First-principles data

Compound, Space group, Case, expt., Functional, Mean atomic volume [Å^3/atom]
Rb2HgSnTe4, I-42m, -, -, PBEsol, 44.6
BaMgAg, I4/mmm, -, -, WC, 30.1
TaCuAl, Imma, -, -, SOGGA, 14.1
RuCu3, Pm-3m, -, -, r2SCAN+rVV10, 12.1
1T-HfS2, P-3m1, P = 4 GPa, -, rev-vdW-DF2, 20.2
MoSi2-type Au2Al, I4/mmm, (001)-plane biaxial strain: -0.5%, -, HSE06, 16.3
Heusler TiPd2Sn, -, -, -, LAK, 17.5
Na3AlP2, Ibam, -, volume 22.63 Å³/atom (diffraction), PET-OMAD-S (machine-learned potential), 22.2
AuCu2Sn, Amm2, -, -, HSE06, 16.2
MgRh5, R32, P = 12 GPa, -, HSE06, 13.2
BaSrMgAs2, Cm, -, -, MACE-MPA-0 (machine-learned potential), 31.1
ZnAl4As4S, R3m, -, -, r²SCAN, 22.3
BaMgCu, P4/nmm, -, -, HSE06, 31.6
MgAu2SnSSe3, Cm, -, -, r²SCAN, 26.0
TaMo2Si2C5, P3m1, -, -, LDA, 11.7
ordered In0.5Al1.5NAs, Cm, -, -, HSEsol, 16.3